First-principles data

1. GeIn2SnTe4 (#10): SOGGA cell volume per atom 28.2 Å3/atom
2. SSeSn (#57): r2SCAN+D3(BJ) cell volume per atom 31.0 Å3/atom
3. CaF2 (Fm-3m), -3% biaxial strain in the (110) plane: PBEsol cell volume per atom 12.8 Å3/atom; vs experiment: unstrained CaF2 (Fm-3m): volume = 13.59 Å³/atom (298 K, diffraction)
4. Hg2P2Yb (#164): r²SCAN cell volume per atom 22.2 Å3/atom
5. CuGa2PS2 (#119): LDA cell volume per atom 18.5 Å3/atom
6. Au2CuSn (Fm-3m), at 4 GPa: PET-OMat-S (machine-learned potential) cell volume per atom 17.6 Å3/atom
7. Sc4CP2 (I4/mmm): r2SCAN+SOC cell volume per atom 17.8 Å3/atom
8. NScZr2 (#194): r²SCAN cell volume per atom 18.5 Å3/atom
9. MgNi5Sn (#123): rVV10 cell volume per atom 14.0 Å3/atom
10. FeMo (#221): r²SCAN cell volume per atom 13.7 Å3/atom
11. AlOZr3 (#63), +1% isotropic strain within the (001) plane: HSE06 cell volume per atom 17.3 Å3/atom
12. Ge2PtSeTe2 (#44): PBEsol cell volume per atom 24.0 Å3/atom
13. Ti3Co2PdSi3 (Cm): PBEsol cell volume per atom 14.4 Å3/atom
14. copper thiogallate (CuGaS2) (#160): r²SCAN cell volume per atom 18.8 Å3/atom; vs experiment: CuGaS2 (I-42d): volume = 18.75 Å³/atom (diffraction)
15. Ba2MgP2 (#36): r²SCAN cell volume per atom 30.6 Å3/atom
16. CrCs2I6In (#225): PBEsol (remark: not the ground state) cell volume per atom 40.6 Å3/atom